Pb₃Sn₂Se₅ (space group I4/mmm, no. 139), under biaxial strain of +1% in the (001) plane, other dimensions fixed by vdW-DF2 -> energy relative to the unstrained cell 2.025 meV/atom, mean in-plane stress, positive in tension 1.009 GPa
NpCo₂Si₂ (space group I4/mmm, no. 139) by LDA (remark: not the ground state) -> volume 13.7 Å³ per atom
Hg₂Mg₃Te₅ (space group R3m, no. 160) by PET-MAD-S 1.6 (machine-learned potential) -> lowest optical phonon at the zone centre (negative if imaginary) 14.50 cm⁻¹
Cr₄CN (space group I4̄m2, no. 119) by MACE-MPA-0 (machine-learned potential) -> bulk modulus 218 GPa
Ni₂Mo₃O₈ (space group P6₃mc, no. 186), (0001) plane strained biaxially by -1% by HSE06 (remark: doubtful: a label or description may not fit the structure that was computed) -> largest spin moment on one atom 1.722 μB [expt.: unstrained Ni2Mo3O8 (hexagonal, polar honeycomb M2Mo3O8 type, P63mc): ordered moment = 1.1 μB (single crystal, for Ni, 2 K, single-crystal neutron diffraction)]
InAl₄BAs₆ (space group P3m1, no. 156) by OFR2 -> volume 22.1 Å³ per atom
CsCl-type TiIr, at p = 4 GPa by PBEsol -> reflectance at 589 nm 43.46 %, extinction coefficient at 589 nm 2.157, refractive index at 193 nm 1.108
PbCuSeF (space group P4/nmm, no. 129) by HSE06 (remark: doubtful) -> mean electron mass 0.53 electron masses
Ta₅Mo₂ (space group C2/m, no. 12) by LDA -> density of states within about 0.2 eV of the Fermi level 0.900 states/eV per atom
Nb2Ge (space group I4/mmm) by PET-MAD-S 1.6 (machine-learned potential) -> lowest optical phonon at the zone centre (negative if imaginary) 164.7 cm⁻¹
RbScGaF7 (space group Amm2), +2.4% uniaxial strain along [001] by MACE-MPA-0 (machine-learned potential) -> energy relative to the unstrained cell 1.861 meV/atom, uniaxial stress, positive in tension 1.697 GPa
NbHfB₂ (space group Amm2, no. 38), constrained to the NbMoB₂ lattice by r2SCAN -> mean distance to the nearest neighbour 2.107 Å, mean distance from the Hf site to its 7 nearest neighbours 2.411 Å